Simulation summary

Compound	Space group	System	Theory	Remark	Result	measured
amorphous HfO2/amorphous SiO2 stack sandwiched between TiN(001) electrodes with 1.7 additional oxygen atoms/nm²	-	Si atom (bonded to 3 O at 1.60 to 1.61 Å and 1 F at 1.63 Å; bonded to the added F; 3.6 Å into the amorphous SiO2 from the electrode's outer plane) at F on O's site (2.1 Å into the amorphous SiO2 from the electrode's outer plane) in a stack	PBEsol ΔSCF on r2SCAN geometries	atoms' shifts narrowly missed their lab check; one small model of the interface; the oxide's binding energies are probably too high	Si 2p binding energy relative to the Fermi level, calibrated to one measured line 103.95 eV	-
slab model of the cubic HfO2 (110) surface (Fm-3m, free-standing, 8 cation layers)	-	after adsorption of 3 H2O per 36 Å² on each of the two surfaces	r2SCAN+rVV10	not checked against measurements; the film left that phase as it relaxed, and what it became depends on the search; some molecules are loosely bound and turn easily; sensitive to the arrangement of H	mean cation q_Bader (cation layer 1 from the higher-E_vac face) 2.66 e; mean cation q_Bader (cation layer 2 from the higher-E_vac face) 2.66 e; mean cation q_Bader (cation layer 3 from the higher-E_vac face) 2.66 e; mean cation q_Bader (cation layer 4 from the higher-E_vac face) 2.66 e; mean cation q_Bader (cation layer 5 from the higher-E_vac face) 2.66 e; mean cation q_Bader (cation layer 6 from the higher-E_vac face) 2.66 e	-
gaseous VO2Br⁺	-	doublet, cation of: bromodioxovanadium	ωB97X-D3(BJ)	-	harm. freq. (mode 1/6, ascending) 64 1/cm; harm. freq. (mode 2/6, ascending) 128 1/cm; harm. freq. (mode 3/6, ascending) 250 1/cm; harm. freq. (mode 4/6, ascending) 442 1/cm; harm. freq. (mode 5/6, ascending) 1122 1/cm; harm. freq. (mode 6/6, ascending) 1182 1/cm	-
Si2W	-	[1-10]-oriented step edge on the (110) face, C11b structure, unreconstructed, one layer high, from the vicinal (2 2 -1) surface with terraces 15.6 Å wide, second lowest-energy edge termination in PBEsol at midway chemical potentials, whose least coordinated atom is Si with 5 neighbours, stoichiometric	r2SCAN+rVV10 on rescaled PBEsol geometries	this method missed its lab check	step energy per repeat unit along the edge 567 meV; E_step per unit length 125.0 meV/Å	-
InLaPd2	P63/mmc	-	r2SCAN	-	unit-cell parameter a 4.662 Å; lattice constant c 9.395 Å	a = 4.644, c = 9.354 Å (293 K, diffraction)
pair of neutral Cu and Hg atoms in vacuum	-	lowest electronic state found, relative to the separated-atom limit	scalar-relativistic r2SCAN	not checked against measurements	potential energy of interaction with the atoms 0.35 Å apart 8123.1 eV; potential energy of interaction with the atoms 0.4 Å apart 5543.7 eV; potential energy of interaction with the atoms 0.45 Å apart 3914.5 eV; potential energy of interaction with the atoms 0.5 Å apart 2818.2 eV; potential energy of interaction with the atoms 0.6 Å apart 1485.9 eV; potential energy of interaction with the atoms 0.7 Å apart 820.9 eV	-
pair of neutral Be and Fe atoms in vacuum	-	lowest electronic state found, relative to the separated-atom limit	scalar-relativistic MP2	not checked against measurements	potential energy of interaction with the atoms 0.35 Å apart 616.6 eV; potential energy of interaction with the atoms 0.4 Å apart 436.6 eV; potential energy of interaction with the atoms 0.45 Å apart 319.7 eV; potential energy of interaction with the atoms 0.5 Å apart 239.1 eV; potential energy of interaction with the atoms 0.6 Å apart 135.7 eV; potential energy of interaction with the atoms 0.7 Å apart 76.37 eV	-
amorphous indium gallium zinc oxide with an atomic ratio of In:Ga:Zn = 4:2:3	-	O atom (bonded to 1 In, 1 Ga and 1 Zn; 2.75 Å from the defect) at an O vacancy (charge +2; the missing O was bonded to 2 In, 1 Ga and 1 Zn; nearest metals Zn at 2.0 Å, In at 2.3 Å, In at 2.4 Å, Ga at 2.5 Å and Ga at 2.7 Å)	HSE06 on r2SCAN geometries	such values missed their lab check; a learned potential made the glass	C_Q (e²qQ/h) of ¹⁷O 4.99 MHz	-
pair of neutral He and Cd atoms in vacuum	-	lowest electronic state found, relative to the separated-atom limit	scalar-relativistic CCSD(T)	not checked against measurements	potential energy of interaction with the atoms 2.2 Å apart 0.521 eV; potential energy of interaction with the atoms 2.4 Å apart 0.304 eV; potential energy of interaction with the atoms 2.6 Å apart 0.174 eV; potential energy of interaction with the atoms 2.8 Å apart 0.096 eV; potential energy of interaction with the atoms 3 Å apart 0.052 eV; potential energy of interaction with the atoms 3.25 Å apart 0.021 eV	-
fluorinated monoclinic ZrO2(-111), with 18.0 F per nm²	-	etch step *ZrF4 + *O + HF(g) + H2O(g) → *ZrF4-F + *O-H + H2O(g) (HF splitting its H-F bond over ZrF4 and O, with H2O as the proton's relay), at a site with one Zr that starts bonded to O at 1.97, O at 1.99, O at 2.24, F at 2.02, F at 2.07, F at 2.16 and F at 2.36 Å, 1.33 nm² cell	r2SCAN+rVV10	not checked against measurements; the surface is metastable, as it has a lower form	energy of the separated products relative to the separated reactants 0.36 eV	-
dissociation of adsorbed CH3NHC into adsorbed CH3NC and H on Co(0001)	-	-	harmonic transition-state theory on rev-vdW-DF2	this method missed its lab check on barriers	log10 kf(200 °C) in s⁻¹ 2.0; log10 kf(300 °C) in s⁻¹ 3.8; log10 kf(400 °C) in s⁻¹ 5.1; base-10 logarithm of the per-site reverse rate constant in s⁻¹ at 300 °C and unit coverages 3.0	-
neutral Si–O bond hydrolysis in Si(OSiH3)(OH)2–OSiH3 (SiO2 cluster model) in water	-	associative pathway in pure water, 3 extra explicit H2O	ωB97M-V/C-PCM//B3LYP-D4	this method missed its lab check	reactant-complex free energy at 25 °C, referenced to the free reactants 13.6 kJ mol⁻¹; ΔG for forming the first intermediate, an adduct, from the separate reactants at 25 °C 54.0 kJ mol⁻¹; second-intermediate free energy referenced to the free reactants (adduct, 25 °C) 96.2 kJ mol⁻¹; ΔG(separated reactants → adduct IM3) at 25 °C 80.0 kJ mol⁻¹; G(product complex) − G(separated reactants) at 25 °C 27.2 kJ mol⁻¹	-
pair of neutral Cd and Au atoms in vacuum	-	lowest-energy electronic solution found, head-on encounter, energy as ECM	scalar-relativistic LDA	not checked against measurements	apsis of the collision at 1000 eV 0.753 Å; apsis of the collision at 3000 eV 0.554 Å	-
β-Ga2O3	C2/m	antimony substituting for gallium (SbGa), global-minimum configuration found for each charge state	HSE06	not checked against measurements	formation energy relative to the unstrained crystal at -1.5% hydrostatic volume strain, defect charge 0 261 meV; formation energy relative to the unstrained crystal at +1.5% hydrostatic volume strain, defect charge 0 -256 meV; change in defect formation energy at -2% biaxial strain in the (001) plane for charge state 0 497 meV; change in defect formation energy at +2% biaxial strain in the (001) plane for charge state 0 -523 meV; strain-induced shift in formation energy for charge state q = 0, uniaxial stress along [100], ε = -1% 59 meV; strain-induced shift in formation energy for charge state q = 0, uniaxial stress along [100], ε = +1% -59 meV	-
hydroxylated α-cristobalite SiO2(101) with 4.9 single silanols per nm²	-	etch step (*O)3SiF + HCl(g) → (*O)2SiClF + *OH (HCl breaking the Si-O back bond), 1.63 nm^2 surface supercell	ωB97M-V//r2SCAN+rVV10 with a CCSD(T) cluster correction	not checked against measurements	binding energy of the reactant on the surface before reaction (negative if bound) -0.43 eV; reaction energy referenced to the separated reactants 0.90 eV	-
amorphous indium gallium zinc oxide with an atomic ratio of In:Ga:Zn = 4:1:1	-	In atom (bonded to 5 O; to 6 O without the defect; 2.83 Å from the defect) at an O vacancy (charge 0; the missing O was bonded to 3 In and 1 Ga; nearest metals Ga at 1.5 Å, In at 1.8 Å, In at 2.3 Å, In at 2.8 Å and In at 3.8 Å)	r2SCAN	such values missed their lab check, which had only other elements; a learned potential made the glass	¹¹⁵In NMR quadrupolar coupling parameter C_Q 154 MHz; ηQ 0.61	-
clean Ir(111)	-	Cl atom (in Cl3Si; bonded to Si, and to Ir of the surface) of reacted SiCl4 (split into Cl3Si (on Ir) and Cl (on Ir)), at a coverage of 0.98/nm²	r2SCAN ΔSCF on r2SCAN+rVV10 geometries	not checked against measurements; other products may be lower	ΔEB(Cl 2p3/2) relative to Si-bonded Cl in SiCl4 gas with the surface's pre-adsorption work function added -2.27 eV; initial-state contribution to the Cl 2p3/2 core-level shift relative to Cl bonded to Si in gas-phase SiCl4, with the work function of the adsorbate-free surface added 0.69 eV; final-state component ΔE_final of the Cl 2p3/2 shift from Cl bonded to Si in SiCl4 gas, after addition of the work function of the surface without adsorbate -2.96 eV	-
Σ13 (001) twist grain boundary in fcc Cu	-	-	LAK + Landauer transport	the same calculation in r2SCAN missed its lab check	area-specific resistance 0.110 fΩ m²; mean probability of electron backscattering at the interface 10.9 %; Landauer G/A 0.9838 ×10¹⁵ S/m²	-
gaseous CoCl2	-	name: cobalt dichloride	r2SCAN-D4//ωB97X-D3(BJ)	not checked against measurements; an electronic state is unsure	vertical electron detachment energy of the anion 2.70 eV	-
BCl3 adsorbed on OH/H2O-terminated GaN(0001), 3 OH and 1 H2O per 4 top Ga atoms	-	undissociated, 0.95 molecules/nm²	HSE06-D3//r2SCAN+rVV10	not checked against measurements; the slab has an unscreened polarization field; the surface is metastable, as it has a lower form; at best metastable, as a reacted form is lower in r2SCAN+rVV10; a bond of the surface opens	energy of adsorption, negative when adsorption is favorable -1.88 eV	-
reaction Ni(tmeda)* → Ni(CH3N(CH2)CH2CH2N(CH3)CH3)* + H* on Al/Ni-terminated NiAl(110)	-	tmeda: tetramethylethylenediamine	optB88-vdW//rev-vdW-DF2	the same calculation in rev-vdW-DF2 missed its lab check; the barrier may be too low, as DFT didn't follow the whole path	activation energy from the adsorbed reactant 1.05 eV	-
pair of neutral Fe and Cd atoms in vacuum	-	unrestricted formalism, lowest electronic state obtained	scalar-relativistic LDA	unlike r2SCAN's	2M_S at R = 0.3 Å 2; 2M_S at R = 1 Å 0.00; 2M_S at R = 1.2 Å 2; 2M_S at R = 1.5 Å 2; 2M_S at R = 1.6 Å 2	-
amorphous indium gallium zinc oxide with an atomic ratio of In:Ga:Zn = 5:1:6	-	O atom (bonded to 1 In and 3 Zn; 3.26 Å from the defect) at an O vacancy (charge 0; the missing O was bonded to 1 In and 3 Zn; nearest metals In at 1.5 Å, Zn at 1.5 Å, Zn at 2.4 Å, Zn at 2.9 Å and In at 3.5 Å)	r2SCAN	not checked against measurements; a learned potential made the glass; it may ionize in a larger cell; with the core hole its sign may differ	initial-state O 1s core-level shift (CLS) from the mean O binding energy in the defect-free film 0.34 eV; initial-state contribution to the O 1s binding energy shift, referenced to the same atom with no defect present 0.02 eV	-
amorphous In-Zn mixed oxide with a molar In-to-Zn ratio of 1:2	-	O atom (bonded to 3 In at 2.06 to 2.09 Å), pristine structure from quench run 2	r2SCAN with semicore states	such values missed their lab check; a learned potential made the glass	C_Q (e²qQ/h) of ¹⁷O 5.21 MHz	-